First-principles data

With PET-MAD-S 1.6 (machine-learned potential), we obtain for MgHf2C in R3m a compression modulus of 84 GPa.

As measured, unstrained MgWO4 (P2/c) has a static permittivity of 18 (298 K, eps11 component, 5-500 kHz). With PBEsol, we obtain for wolframite-type magnesium tungstate in P2/c (sheared by +1.12% between the [100] and [010] axes) a total (electronic + ionic) dielectric constant of 13.8.

With r²SCAN+SOC, we obtain for Ca4SeTe3 in Cmmm (-1.5% uniaxial strain along [010]) a computed E_g^dir of 1.669 eV.

Calculations on GeSi2 in I-4m2 (-3% biaxial strain in the (001) plane) with LDA yield a mean atomic volume of 19.9 Å3/atom.

With PBEsol, we obtain for cubic CaAu4Sb in F-43m (keeping the SrAu4Sb lattice) a near-Fermi-level density of states (DOS, window half-width ≈ 0.2 eV) of 0.372 states/eV per atom, a free-carrier plasma energy averaged over all directions of 3.660 eV and a directionally averaged resistivity–mean free path product of 20.00 10⁻¹⁶ Ω m².

With LDA, we obtain for ZrIrPtZn in I-4m2 a mean atomic volume of 15.4 Å3/atom.

When unstrained MoP (P-6m2) is measured, the volume is 14.35 Å³/atom (diffraction). Calculations on hexagonal molybdenum phosphide (+1.6% axial strain in the [1-100] direction) with HSE06 yield a mean atomic volume of 14.2 Å3/atom.

Calculations on tetragonal ordered ZrSi0.5Ge0.5O4 in I-4m2 ((110) in-plane biaxial strain of +2%, no out-of-plane cell relaxation) with G0W0+BSE yield an E_B of the lowest-lying direct exciton of 0.762 eV, a lowest optically allowed excitonic transition energy of 6.395 eV and a 589 nm refractive index with excitonic contributions included of 2.046.